DFT results

When the manganese palladium silicide MnPd₅Si (P4/mmm) (+2.4% biaxial strain in the (001) plane) is calculated with MACE-MPA-0 (machine-learned potential), the volume is 15.8 Å³/atom. When RuNiCu₅Al intermetallic (Pmm2) (at 4 GPa) is calculated with PBEsol, the volume is 11.6 Å³/atom. We ran PBEsol on FeCo₄Pd intermetallic (P3m1) and found that its volume is 11.4 Å³/atom. When InAl2C (P63/mmc) is calculated with PET-MAD-S 1.6 (machine-learned potential), the volume is 14.6 Å³/atom. When the rubidium magnesium copper telluride RbMgCuTe₂ (I4̄m2) (+2% uniaxial strain along [110]) is calculated with HSE06, the volume is 30.7 Å³/atom. We ran r2SCAN+D3(BJ) on ZnIn2Se4 (R3m) and found that its volume is 26.1 Å³/atom. When ZnIn2Se4 (I-4) is measured, the volume is 26.60 Å³/atom (diffraction). When Li₂InICl₂ (I4̄2m) is calculated with PBEsol, the volume is 25.7 Å³/atom. We ran r2SCAN+D3(BJ) on the lanthanum indium selenide LaInSe₃ (R3m) and found that its volume is 31.1 Å³/atom.